compound, symmetry, system, theory, remark, calculated band gap [eV], measured
Ca3Ir6Lu2Y, "Cmmm, no. 65", -, HSE12, -, 0.0, -
GePSb3SiZn2, "P1, no. 1", -, LDA, -, 0.3, -
SnC, P42/mnm, -, HSE06, -, 1.9, -
AgCa2F8La, "I4/mmm, no. 139", -, r2SCAN, -, 4.0, -
CGe2Si, "P-4m2, no. 115", under an applied pressure of 12 GPa, HSE06, -, 0.0, -
W2Ru2CuAl3, P4mm, -, HSE12s+SOC, -, 0.0, -
stannite Cu2GeS4Zn, "I-42m, no. 121", -, HSE06, -, 1.7, "band gap = 2.25 eV (stannite, 300 K, direct)"
ClISn, "Pnma, no. 62", -, SCAN0, -, 4.0, -
BiIn2LaTe4, "P2/m, no. 10", "(001)-plane biaxial strain: +3.6%, cell clamped out of plane", HSE06, doubtful: the gap is so narrow that the bands may be crossed or inverted, 0.1, -
Nb2Pd3, "Immm, no. 71", -, PBEsol, -, 0.0, -
Ga4In2PSb5, "P3m1, no. 156", -1.2% (11-20) biaxial strain, LAK, -, 0.0, -
LiGaC, F-43m, on the lattice of LiAlC, PBEsol+D3(BJ), -, 0.9, -
O2Sr, "Cmcm, no. 63", +2% (001) biaxial strain, r2SCAN, -, 2.9, -
Si4GeC3, P-43m, -0.8% biaxial strain in the (001) plane, rMS-RPBEl, -, 0.0, -
InP, "P42/mnm, no. 136", -, DD-RSH-CAM, -, 1.4, InP (phase not stated): band gap = 1.34 eV (ion-implanted)
BeCd2S2Te, "I-4m2, no. 119", -, DD-PBE0, -, 1.5, -
AlCd3Ga2Ir6, "Cmmm, no. 65", -, rev-vdW-DF2, -, 0.0, -
Ga2N4SiZn, "Pmm2, no. 25", -, HSE12, -, 2.8, -
Cd3SSeTe3Zn2, "Cm, no. 8", -, r²SCAN+rVV10, -, 1.0, -
HfK2MgTe4, "I-42m, no. 121", -, B3PW91, -, 3.0, -
VW, "P-3m1, no. 164", 3/3 superlattice, HSE06, -, 0.0, -
Te4VW, "R3m, no. 160", same cell size and shape as WMoTe4, rVV10, -, 0.0, -
hexagonal LiO, "P63/mmc, no. 194", +1.6% (10-10) biaxial strain, DD-PBE0, -, 5.7, "unstrained LiO (P63/mmc): optical gap = 3.0 eV (powder, 295 K, UV/Vis diffuse reflectance)"
CdHg2Se2Te, Imm2, -, r2SCAN, -, 0.0, -